Calculated properties

Calculations on a free-standing 2D crystal of In3AlGa2Se6 with DFT (PBEsol) (remark: doubtful) yield an electron affinity (EA) of 4.38 eV.
Calculations on a free-standing 2D crystal of BiSbTe3 (space group P21/m) (1 monolayer) with PBE+D3(BJ) yield an electron affinity (EA) of 4.23 eV.
With DFT (r2SCAN), we obtain for a free-standing 2D crystal of Ga6Te3SeS2 (remark: doubtful) an electron affinity (EA) of 4.11 eV.
Calculations on a free-standing 2D crystal of Bi2Te2S (space group R3m) (1 monolayer) with PBE+D3(BJ) (remark: doubtful) yield an electron affinity (EA) of 4.07 eV.
With DFT (r2SCAN), we obtain for the In3Al2GaP3As3(010) surface (space group Cm) (thickness t = 18.4 Å) an electron affinity (EA) of 4.08 eV.
With DFT (PBEsol), we obtain for the ordered Cd0.5Zn0.5Se(010) surface (space group Cm) (thickness t = 6.2 Å) an electron affinity (EA) of 3.91 eV.
Calculations on a sheet of MoW2S6 (space group Cm) (2 layers) with HSE06@PBE (remark: doubtful) yield an electron affinity (EA) of 3.81 eV.
Calculations on the In2Al3P3As2(11-20) surface (space group R3m) (thickness t = 6.1 Å) with DFT (PBEsol) yield an electron affinity (EA) of 4.93 eV.
With DFT (PBEsol), we obtain for the ordered Ge0.5Si0.5O2(010) surface (space group Pc) (thickness t = 10.2 Å) an electron affinity (EA) of 4.41 eV.
Calculations on a free-standing 2D crystal of InS with DFT-LDA yield an electron affinity (EA) of 4.79 eV.
Calculations on a free-standing 2D crystal of ordered In0.5Ga0.5Se (space group P3m1) (1 monolayer) with optB86b-vdW (remark: doubtful) yield an electron affinity (EA) of 4.61 eV.
Calculations on a sheet of Bi2Sb4Se3Te6 (space group C2/m) (2 layers) with PBE+D3(BJ) yield an electron affinity (EA) of 4.42 eV.
With DFT (PBE), we obtain for the (11-20) surface of BaAgBi (space group P63/mmc) (9.8 Å film) an electron affinity (EA) of 3.08 eV.
With hybrid DFT (HSE06), we obtain for the Al3BiAsSb(11-20) surface (space group P3m1) (thickness t = 6.4 Å) an electron affinity (EA) of 4.62 eV.
Calculations on the (010) surface of Ga2AlSb3 (space group Imm2) (19.5 Å film) with PBE+D3 yield an electron affinity (EA) of 4.05 eV.
Calculations on the (110) surface of stishovite (SiO2) (space group P42/mnm) (11.9 Å film) with DFT (PBE) yield an electron affinity (EA) of 3.97 eV. In the lab, SiO2 (amorphous) shows an electron affinity of 0.9 eV (298 K).
With DFT-LDA, we obtain for a free-standing 2D crystal of WSSe (space group C2/m) (1 monolayer) an electron affinity (EA) of 3.94 eV.
Calculations on the (110) surface of Pb7S6Se (space group C2/m) (8.3 Å film) with HSE06@PBE yield an electron affinity (EA) of 3.37 eV.
Calculations on a sheet of rhombohedral GeSe (space group R3m) (2 layers) with HSE06@PBE (remark: doubtful) yield an electron affinity (EA) of 3.25 eV. Experiment gives GeSe (Pnma) an electron affinity of 4.27 eV (ionisation energy less the band gap).
With vdW-DF-cx, we obtain for the Pb4SnSe5(100) surface (space group I4/mmm) (thickness t = 4.3 Å) an electron affinity (EA) of 3.28 eV.
With HSE06@PBE, we obtain for a free-standing 2D crystal of ZrSn2S6 (space group C2/m) (thickness of 2 layers) an electron affinity (EA) of 5.35 eV.
Calculations on a free-standing 2D crystal of CrOCl with PBE+U yield an electron affinity (EA) of 4.86 eV.
With HSEsol, we obtain for a free-standing 2D crystal of MoO3-II (space group P21/m) (1 monolayer) an electron affinity (EA) of 6.76 eV. Experiment gives MoO3 (Pnma) an electron affinity of 6.4 eV.
Calculations on the ordered Cd0.5Hg0.5S(11-20) surface (space group P3m1) (thickness t = 6.3 Å) with PBE+D3(BJ) yield an electron affinity (EA) of 4.11 eV.
With DFT (PBE), we obtain for the ordered Na0.5Li0.5C(100) surface (space group Imm2) (thickness t = 4.1 Å) an electron affinity (EA) of 0.89 eV.
With DFT (PBE), we obtain for the neutral I vacancy (V_I) in a sheet of GeI2 (36-atom supercell) an electron affinity (EA) of 4.33 eV.
Calculations on the PbSnO2(11-20) surface (space group R3m) (thickness t = 3.8 Å) with DFT (PBE) yield an electron affinity (EA) of 2.44 eV.
With HSE06@PBE, we obtain for a sheet of PbSeO3 (space group P21/m) (2 layers) an electron affinity (EA) of 2.34 eV.
With HSE06@PBE, we obtain for a free-standing 2D crystal of WMoS2Te2 (space group Cm) (thickness of 3 layers) an electron affinity (EA) of 3.57 eV.
Calculations on the fluorite CdF2(110) surface (thickness t = 5.8 Å) with HSE06@PBE yield an electron affinity (EA) of 4.18 eV. Measurements on CdF2 (fluorite, Fm-3m) find an electron affinity of 4 eV (single crystal, photoemission yield).
Calculations on the zincblende GaN(110) surface (thickness t = 9.7 Å) with PBE0@PBE yield an electron affinity (EA) of 3.70 eV. As measured, GaN (wurtzite, P63mc) has an electron affinity of 4.1 eV (298 K).
Calculations on the rocksalt PbTe(110) surface (thickness t = 9.1 Å) with DFT (PBE) yield an electron affinity (EA) of 3.59 eV. Experimentally, PbTe (Fm-3m) has an electron affinity of 4.6 eV (photoemission).